Formula; Space group; System; lab value; Functional; Remark; Result
GeSiC; Imm2, #44; +1.5% uniaxial strain along [100]; -; r2SCAN; -; lowest zone-center optical phonon frequency (negative if imaginary) 135.7 cm^-1
BaCdS2O8; R-3, #148; on the lattice of BaMgS2O8; -; r2SCAN+D4; -; ε(0) 7.3
3R-MoSe2; -; -; "a = 3.292, c = 19.392 Å (3-layer polytype, powder); MoSe2 (2H, P63/mmc): density 6.98 g/cm³"; HSE06+D3; -; "a-axis lattice constant 3.266 Å; c 19.62 Å; ρ 6.980 g cm⁻³; mean nearest-neighbour distance 2.506 Å; min. Se–1NN distance 2.506 Å; largest Se–ligand distance in the first coordination shell 2.506 Å"
LaZrCo2Si2; P-3m1, #164; -1% biaxial strain in the (0001) plane; -; r2SCAN; without LO-TO splitting; highest optical phonon frequency at Γ 329 cm^-1
orthorhombic SrCuO2; -; +1.2% shear strain between [010] and [001]; unstrained SrCuO2 (Cmcm): highest zone-centre phonon 580 cm⁻¹ (single crystal, polarized far-infrared reflectivity fit); PET-OMat-S (machine-learned potential); without LO-TO splitting; highest optical phonon frequency at Γ 554 cm^-1
BaRuPb2O6; R-3; -; -; SevenNet-l3i5 (machine-learned potential); -; compression modulus 73 GPa
orthorhombic WP2; -; +4.5% shear strain between [010] and [100]; -; PBEsol; -; "λ 0.208; average distance an electron travels between collisions at 300 K 15.34 nm"
wurtzite ZnS; -; -1.6% uniaxial strain along [11-20]; "unstrained ZnS (F-43m): thermal conductivity 27 W/(m K) (300 K), thermal conductivity 18.6 W/(m K) (polycrystal, 99.99% dense, 300 K, steady-state longitudinal heat flow); unstrained ZnS (wurtzite, P63mc): thermal conductivity 27 W/(m K) (in the basal plane)"; PBEsol; -; "lowest zone-center optical phonon frequency (negative if imaginary) 69.28 cm^-1; average κL at 300 K 40.80 W/(m K); lattice contribution to the thermal conductivity normal to the c axis at 300 K 40.54 W/(m K); lattice thermal conductivity in the c direction at 300 K 41.34 W/(m K); Tr(κL)/3 at 300 K with zero isotopic mass variance 46.59 W/(m K)"
chalcopyrite MgSiAs2; -; +5.4% shear strain between [001] and [100]; -; SevenNet-l3i5+D3(BJ) (machine-learned potential); -; "elastic strain energy 6.200 meV/atom; τ 1.578 GPa"
As4S3O; P1, #1; -; -; rVV10; -; "ρ 3.760 g cm⁻³; mean nearest-neighbour distance 2.160 Å; a-axis lattice constant 5.472 Å; lattice parameter b 5.498 Å; c 6.627 Å; average distance between S and its 2 nearest neighbours 2.336 Å"
Cu2CdSiS2TeSe; P1, #1; -; -; TPSSh; -; theoretical electronic band gap 1.42 eV
PdGa7; Fm-3m, #225; -; -; PBEsol; without LO-TO splitting; highest optical phonon frequency at Γ 186 cm^-1